Simulation summary

compound	symmetry	system	functional	remark	result	measured
chromium nitride	I4/mmm	-	DFT-HSE06	-	maximum spin magnetic moment on a single atom 2.342 μB	CrN (NaCl type): ordered moment = 2.4 μB (for Cr, low temperature, neutron diffraction)
LuTlPI	R3m	-2.4% biaxial strain in the (0001) plane	PBE+D3	-	calculated electronic band gap 1.74 eV	-
Nb₃Ga intermetallic	Pm3̄n	on the lattice of V3Ga	DFT-PBE	-	density of electronic states g(E) within roughly 0.2 eV on either side of the Fermi level 1.010 states/eV per atom	-
Cd₂SSe	-	2D slab	LAK	doubtful	ionization potential 5.18 eV	-
vacancy-ordered double perovskite potassium hexabromostannate	Fm3̄m	-0.8% biaxial strain in the (001) plane	PBE0@PBE	-	calculated Eg (direct) 2.930 eV	-
FeTaO2Te2	P2/m	-	DFT-PBEsol	-	crystallographic density Dx 8.332 g/cm3; avg. NN distance rNN 2.238 Å; unit cell dimension a 6.011 Å; b-axis length 3.102 Å; c lattice constant 11.31 Å; interaxial angle β in the conventional cell 97.90 °	-
barium titanate	Pm3̄m	on the lattice of SrTiO3	SevenNet-0 (machine-learned potential)	-	shear modulus (VRH average) 115.8 GPa; E_VRH 295.2 GPa; elastic stiffness constant C11 370.9 GPa; elastic stiffness constant C12 142.0 GPa; elastic stiffness constant C44 116.7 GPa	unstrained BaTiO3 (P4mm): shear modulus = 38 GPa (ceramic, 298 K, about 99% dense, ultrasonic); unstrained BaTiO3 (cubic, Pm-3m): Young's modulus = 120 GPa (ceramic, above Tc), C11 = 214 GPa, C12 = 140 GPa, C44 = 119 GPa
trigonal tellurium	-	+2% biaxial strain in the (0001) plane	DFT-r2SCAN	-	electron effective mass 0.13 m₀	unstrained Te (P3121): electron mass = 0.08 m_e
Rb₃Au₃Sb₂ (rubidium gold antimonide)	R3̄m	-2.25% uniaxial strain along [0001]	PBEsol+D3(BJ)	doubtful	orientationally averaged effective hole mass (harmonic average) 0.343 m₀	-
zinc metasilicate	R3m	-	vdW-DF-C09	-	calculated electronic band gap 0.00 eV	-
MgSiNSb	P3m1	-1% uniaxial strain along [0001]	GW (G0W0 from PBE)	-	calculated electronic band gap 0.87 eV	-
2H-aluminum phosphide	-	+1% uniaxial strain along [1-100]	HSE06@PBE	-	calculated electronic band gap 2.59 eV	unstrained AlP (phase not stated): band gap = 2.5 eV (rounded value)
FeOCl	P2/c	+0.5% uniaxial strain along [100]	rev-vdW-DF2	-	V/N 15.9 Å³ per atom	unstrained FeOCl (Pmmn): volume = 16.47 Å³/atom (diffraction)
Cs₄Cu₆Te₅ (cesium copper telluride)	P31m	-	DFT-PBE	-	heat of formation -0.43 eV/atom	-
cubic aluminum nitride	F4̄3m	-1.6% biaxial strain in the (110) plane	PBE+D3	-	V/N 10.2 Å³ per atom	unstrained AlN (P63mc): volume = 10.43 Å³/atom (diffraction)
Hf₃WO₈ (hafnium tungsten oxide)	Pmmm	+3% biaxial strain in the (001) plane	CHGNet 0.3.0 (machine-learned potential)	-	E_strained − E_unstrained 16.98 meV per atom; average in-plane stress (σxx + σyy)/2 (tensile > 0) 8.358 GPa	-
InGaAl₂S₆ (indium gallium aluminum sulfide)	Cm	-	DFT-HSE06	-	calculated Eg (direct) 2.150 eV	-
InAl₂P₃ (indium aluminum phosphide)	Imm2	-	HSE06@PBE	-	calculated electronic band gap 2.25 eV	-
Ag₂MgHgAs₂S₆	P1	+0.75% uniaxial strain along [100]	DFT-PBEsol	-	electron effective mass 0.43 m₀	-
rubidium aluminate	Fd3̄m	+1.6% biaxial strain in the (001) plane	RPBE	-	V/N 17.4 Å³ per atom	unstrained RbAlO2 (Fd-3m): volume = 15.47 Å³/atom (diffraction)
ZrLiSiAs	P4/nmm	-	DFT (LDA)	-	density of electronic states g(E) within roughly 0.2 eV on either side of the Fermi level 0.199 states/eV per atom	-
Tl₄Ga₄SSe₇	P3m1	-	r²SCAN+D3(BJ)	-	crystallographic density Dx 6.441 g/cm3; avg. NN distance rNN 2.562 Å; unit cell dimension a 3.894 Å; c lattice constant 33.01 Å; average of the 4 shortest interatomic distances from the Tl site 2.657 Å	-
ZrMoO₅ (zirconium molybdenum oxide)	Pm	+2% biaxial strain in the (010) plane	MACE-MPA-0 (machine-learned potential)	-	V/N 15.1 Å³ per atom	-
rhombohedral potassium niobate	R3m	-	DFT-PBE	-	unit cell dimension a 5.735 Å; c lattice constant 7.059 Å; crystallographic density Dx 4.460 g/cm3; avg. NN distance rNN 2.071 Å	KNbO3 (distorted perovskite, Amm2): density = 4.62 g/cm³